Simulation summary

PET-OMat-S (machine-learned potential) gives TaVSe$_{8}$ (P422) a volume of 22.1 A^3/atom.

PET-OMAD-S (machine-learned potential) predicts that Sc$_{8}$AlInN$_{10}$ (P2/m) has a volume of 11.0 A^3/atom.

PBE gives ZrTi$_{3}$O$_{8}$ (I$\bar{4}$2m) a volume of 10.6 A^3/atom.

PET-OMat-S (machine-learned potential) gives the cesium tantalum telluride CsTaTe3 (P63/mmc, No. 194) a volume of 38.9 A^3/atom.

PBEsol predicts that LaNi$_{2}$Si (R$\bar{3}$m) has a volume of 16.9 A^3/atom. As measured, it has a volume of 17.63 Å³/atom (293 K, diffraction).

Stillinger-Weber (force field) predicts that CdHgTe$_{2}$ (P3m1) has a volume of 33.8 A^3/atom.

MACE-MPA-0 (machine-learned potential) predicts that Al$_{2}$B$_{3}$N$_{2}$P$_{3}$ (Cm) has a volume of 12.3 A^3/atom.

PBEsol predicts that Ta$_{2}$CN (Imm2) has a volume of 11.0 A^3/atom.

r²SCAN gives L21 Ni$_{2}$MgSn a volume of 14.3 A^3/atom. Measurements on it find a volume of 14.17 Å³/atom (diffraction).

PBE predicts that W$_{2}$MoN$_{3}$ (P$\bar{6}$2m) has a volume of 10.3 A^3/atom.

PBEsol predicts that LiGaS2 (Pna21) has a volume of 19.8 A^3/atom. When it is measured, the volume is 20.01 Å³/atom (diffraction).

PBEsol gives Hf2TiC3 (P-3m1) a volume of 11.5 A^3/atom.

GFN1-xTB (tight binding) gives Si2SnGe (Pmm2) a volume of 24.7 A^3/atom.

r²SCAN gives In2TeSe (P4/mmm) a volume of 27.8 A^3/atom.

PBEsol predicts that ScInO3 (R-3) has a volume of 12.1 A^3/atom.

SevenNet-0 (machine-learned potential) gives KAlMo$_{2}$O$_{8}$ (P$\bar{3}$m1) a volume of 16.9 A^3/atom.

PET-OMAD-S (machine-learned potential) predicts that InGa$_{2}$AlSb$_{2}$As$_{2}$ (Cm) has a volume of 27.0 A^3/atom.

PBEsol gives HfTiO$_{4}$ (Pmc2$_{1}$) a volume of 18.3 A^3/atom.

MACE-MPA-0 (machine-learned potential) gives In3Ga2P3As2 (R3m) a volume of 25.6 A^3/atom.

SevenNet-0 (machine-learned potential) gives Ti2SnSiO8 (I-4m2) a volume of 11.1 A^3/atom.

PBE predicts that SiGe (Fm$\bar{3}$m) has a volume of 17.9 A^3/atom.

PET-MAD-S 1.6 (machine-learned potential) predicts that SnPtTe4 (Imma) has a volume of 31.6 A^3/atom.

PBEsol predicts that TaNb4Ru5 (C2/m) has a volume of 15.5 A^3/atom.

r²SCAN gives In$_{2}$Ga$_{4}$P$_{2}$Sb$_{3}$As (P1) a volume of 26.6 A^3/atom.